Calculated properties

Formula	Symmetry	System	Method	Remark	Result	expt.
Sc2GaN3	-	slab model of the (10-10) surface, thickness ≈ 8 Å, indexed as {211} in the underlying cubic cell, Bi substituted for the outermost Sc	DFT-PBEsol	-	average nearest-neighbour interatomic distance 2.089 angstrom; out-of-plane distance between the outermost atoms 7.423 angstrom; first-neighbor distance from a substitutional site to the film's host atoms 2.191 angstrom	-
RhGe	-	slab model of the (100) surface, ~9 Å thick, outermost Ge replaced by Sb	DFT-PBE	-	mean density of states in a window of roughly ±0.2 eV centred on EF 0.744 states/eV per atom	-
gamma-Nb4N3	I4/mmm	(100) surface, 4.4 Å film	PET-OMAD-S (machine-learned potential)	-	specific surface energy 1.52 J/m²	-
Pb3Ti2SnO9	Pm	neutral Pb vacancy (site 2 of 3), supercell size: 30 atoms, reference: pure elements	vdW-DF-C09	doubtful: it includes the strain energy of another functional's geometry	energy of formation 4.68 eV	-
4H-PbI2	-	atomically thin sheet, N = 2 layers	r2SCAN+D3(BJ)	-	hole effective mass mh* harmonically averaged over directions 2.088 mₑ	-
InGaZnO4	R3m	-	HSE06@PBE	-	calculated largest energy gap near the Fermi level 2.851 eV; calculated HOMO-LUMO gap 2.851 eV	InGaZnO4 (R-3m): band gap = 3.27 eV (powder, optical gap)
wurtzite InP	P63mc	-	DFT-PBE	-	calculated minimum direct band gap 0.910 eV	InP (P63mc): band gap = 1.42 eV (nanostructure, 300 K, photoluminescence)
TaWSe2Te2	P3m1	-	r2SCAN+D3(BJ)	-	mean density of states in a window of roughly ±0.4 eV centred on EF 0.384 states/eV per atom	-